- ordered ZnS0.2Se0.8 in I-4m2: HSE06 hybrid DFT theoretical smallest direct gap 2.566 eV [lab value: ZnS0.2Se0.8 (P63mc): band gap 2.84 eV (nanostructure, UV-vis absorption edge)]
- ordered Sn0.5Ge0.5O2 in Cmmm: GGA-PBEsol elastic Debye temperature 602.0 K
- RuAl3 in Pm-3n: GGA-PBEsol bulk modulus 152 GPa
- BiTa2Li3O9 in P-3m1: MACE-MPA-0 (machine-learned potential) formation energy -2.20 eV/atom
- Pt2HfLaGe2 in P-3m1: r2SCAN meta-GGA formation energy -1.09 eV/atom
- ZrAuGe2 in P4/nmm: HSE06 hybrid DFT formation energy -0.47 eV/atom
- ordered Hg0.25Cd0.75S0.5Se0.5 in Pmm2, on the lattice of HgMg3S2Se2: mBJ theoretical band gap 1.69 eV
- Heusler AlCo2Nb, -0.8% biaxial strain in the (001) plane: GGA-PBEsol (remark: without LO-TO splitting) highest zone-center phonon 331 cm-1
- barium zirconate in I4/mcm: G0W0+BSE refractive index at 589 nm with excitons 2.225
- NiAs-type SnIr, +1.5% biaxial strain in the (11-20) plane: r2SCAN meta-GGA density of states within about 0.2 eV of the Fermi level 0.361 states/eV per atom, mean Fermi velocity 8.387 10⁵ m/s, energy relative to the unstrained cell 5.507 meV/atom, mean in-plane stress, positive in tension 2.949 GPa
- BaLa3Pd in Pm-3m, on the lattice of BaSr3Pd: GGA-PBEsol density of states within about 0.2 eV of the Fermi level 2.398 states/eV per atom
- Ti2Si3C5 in P3m1: GW (G0W0 from r2SCAN) theoretical band gap 1.34 eV